GGA-PBEsol predicts that rhombohedral Cs4NiAs2 (space group R-3m, #166) has a highest spin moment of any atom of 0.895 μ_B.
BEEF-vdW predicts that trigonal Sr3VSi2O8 (space group P-3m1, #164) has a highest spin moment of any atom of 2.577 μ_B.
GGA-PBEsol gives UO2 (space group Fm-3m) a highest spin moment of any atom of 1.625 μ_B. In experiments on it, the ordered moment is 1.8 μB (for U, neutron diffraction).
PBEsol+SOC predicts that zircon-type EuCrO4 has a highest spin moment of any atom of 6.252 μ_B and a maximum absolute m_orb over all atomic sites of 0.672 μ_B.
GGA-PBEsol gives tetragonal Ce4Pd8CuPtGa6 (space group I-42m, #121) a highest spin moment of any atom of 0.505 μ_B and a ΔH_mix relative to Ce2Pd4CuGa3 (P-4m2) and Ce2Pd4PtGa3 (P-4m2) of -1.202 meV/atom.
r2SCAN+D3(BJ) gives Ir_Cu in orthorhombic CuC2N3 (space group Cmcm, #63) (1 in every 6 substituted) (remark: doubtful) a highest spin moment of any atom of 0.915 μ_B.
HSEsol gives trigonal Ru2Co3Ni (space group P3m1, #156) a highest spin moment of any atom of 2.146 μ_B.
r²SCAN gives the (100) facet of monoclinic MgSnFeF6 (space group C2, #5) (5.3-Å-thick slab) a highest spin moment of any atom of 3.443 μ_B.
GGA-PBEsol predicts that the (10-10) facet of rhombohedral Ag2PbMnCl6 (space group R-3, #148) (7.7-Å-thick slab) (remark: doubtful: the result may have an error that comes from the set-up or the analysis) has a highest spin moment of any atom of 4.322 μ_B.
GGA-PBEsol predicts that monoclinic Mn3FeSn2F12 (space group C2, #5) has a highest spin moment of any atom of 4.326 μ_B.
PBEsol+D3(BJ)+U gives the (11-20) facet of rhombohedral LiDySe2 (space group R-3m, #166) (4.0-Å-thick slab) a highest spin moment of any atom of 4.959 μ_B.
SOGGA11 gives Ba6Ni5O15 (space group R32) a highest spin moment of any atom of 1.522 μ_B.
vdW-DF-cx gives the (0001) facet of rhombohedral NiGeO3 (space group R-3, #148) (13.6-Å-thick slab) a highest spin moment of any atom of 1.573 μ_B.
HSE predicts that the (100) surface of VO2 (space group P-1) (13.8 Å film) has a highest spin moment of any atom of 1.548 μ_B.
HSEsol gives orthorhombic Ti2V2GaS8 (space group Imm2, #44) (remark: doubtful: the cells may be in different spin or electronic states, so their differences needn't come from the stated change) a highest spin moment of any atom of 1.795 μ_B.
r2SCAN+D3(BJ) predicts that V_H⁰ (site 2 of 2) in monoclinic LiH3O2 (space group C2/m, #12) (calculated in a cell of 48 atoms) (remark: doubtful: two programs disagree under rVV10) has a highest spin moment of any atom of 0.306 μ_B.
GGA-PBEsol gives Cl_O in cubic Ba2LaRhO6 (space group Fm-3m, #225) (1 in every 18 substituted) a highest spin moment of any atom of 0.896 μ_B.
GGA-PBEsol gives Ti_i⁰ in monoclinic ZrTiGe4O12 (space group C2, #5) (calculated in a cell of 36 atoms) a highest spin moment of any atom of 0.562 μ_B.
GGA-PBEsol predicts that tetragonal Cr5Ir (space group P4/mmm, #123) (remark: doubtful) has a highest spin moment of any atom of 0.000 μ_B and a spin polarization near the Fermi level of 1.95 %.
HISS predicts that trigonal MgSnCoF6 (space group P312, #149) has a highest spin moment of any atom of 2.751 μ_B.
GGA-PBEsol predicts that rhombohedral AgCuF6 (space group R-3, #148) has a highest spin moment of any atom of 0.595 μ_B.
rVV10 gives triclinic CrGe2F6 (space group P-1, #2) a highest spin moment of any atom of 3.248 μ_B.
HSE predicts that the (100) facet of tetragonal FeCo5Ni2 (space group I4/mmm, #139) (6.9-Å-thick slab) has a highest spin moment of any atom of 3.393 μ_B.
GGA-PBEsol predicts that monoclinic NiWO4 (space group P2/c, #13) (remark: not the ground state) has a highest spin moment of any atom of 1.528 μ_B. Experimentally, NiWO4 (P2/c) has an ordered moment of 2.25 μB (for Ni, by neutron diffraction, on a single crystal).